crystal	space group	system	expt.	functional	result
Li2Nb2Se3S	P3m1	Hf substituting for Nb (next to 3 S and 3 Se), 1 in 8	-	r2SCAN	unit cell dimension a 3.508 angstrom; length of lattice vector c 13.37 angstrom; average distance from the impurity site to the 6 nearest atoms 2.604 angstrom; per-atom volume change ΔV/V0 1.093 %
Al4Mn2Sc	I4/mmm	-	-	PBEsol	unit cell dimension a 6.373 angstrom; length of lattice vector c 5.083 angstrom; D_calc 4.226 g/cm³; average nearest-neighbor distance 2.568 angstrom; mean nearest-neighbour (NN) distance of scandium for a coordination number of 4 2.705 angstrom
OsSbTe	P21/c	Ru atom occupying an Os lattice site, sublattice concentration 1/16	-	r2SCAN	unit cell dimension a 6.662 angstrom; unit cell dimension b 6.564 angstrom; length of lattice vector c 6.733 angstrom; average distance from the impurity site to the 6 nearest atoms 2.650 angstrom; per-atom volume change ΔV/V0 -0.042 %
KBS2	R-3c	Cs atom occupying a K lattice site, sublattice concentration 1/6	-	HSE06	unit cell dimension a 15.83 angstrom; length of lattice vector c 8.887 angstrom; average distance from the impurity site to the 9 nearest atoms 3.601 angstrom; per-atom volume change ΔV/V0 4.204 %
Ir2Mg	P63/mmc	-	a = 5.169, c = 8.385 Å (diffraction)	r2SCAN	unit cell dimension a 5.164 angstrom; length of lattice vector c 8.396 angstrom
Ga2In5N7	I-4m2	Sn atom occupying an In lattice site (site 1 of 3), 10% Sn doping	-	r2SCAN	unit cell dimension a 3.430 angstrom; length of lattice vector c 34.16 angstrom; average distance from the impurity site to the 4 nearest atoms 2.090 angstrom; per-atom volume change ΔV/V0 0.433 %
beta-Ti	-	-	a = 3.32 Å (β, bcc, above 880 C), density 4.32 g/cm³ (β, bcc, high-temperature phase, actual measurement temperature unclear)	r2SCAN	unit cell dimension a 3.254 angstrom; D_calc 4.616 g/cm³; average nearest-neighbor distance 2.818 angstrom; mean nearest-neighbour (NN) distance of titanium for a coordination number of 8 2.818 angstrom
ZnSiO3	Pnc2	-	-	PBEsol	unit cell dimension a 4.967 angstrom; unit cell dimension b 7.218 angstrom; length of lattice vector c 4.843 angstrom
Na2AgCl3	C2/m	Zn substituting for Ag, 1 in 5	-	r2SCAN	unit cell dimension a 6.822 angstrom; unit cell dimension b 11.82 angstrom; length of lattice vector c 3.959 angstrom; average distance from the impurity site to the 6 nearest atoms 2.812 angstrom; per-atom volume change ΔV/V0 0.393 %
post-titanite CaGe2O5	-	Cu atom occupying a Ge lattice site (5-fold site), sublattice concentration 1/8	-	HSE06	unit cell dimension a 7.462 angstrom; unit cell dimension b 8.298 angstrom; length of lattice vector c 5.717 angstrom; average distance from the impurity site to the 5 nearest atoms 1.952 angstrom; per-atom volume change ΔV/V0 1.873 %
TiZr2GeO8	C2/m	-	-	HSE06	unit cell dimension a 9.345 angstrom; unit cell dimension b 6.200 angstrom; length of lattice vector c 4.675 angstrom
chalcopyrite SnZnAs2	-	Ta atom occupying a Zn lattice site, sublattice concentration 1/8	-	r2SCAN	unit cell dimension a 5.899 angstrom; length of lattice vector c 11.82 angstrom; average distance from the impurity site to the 4 nearest atoms 2.497 angstrom; per-atom volume change ΔV/V0 1.654 %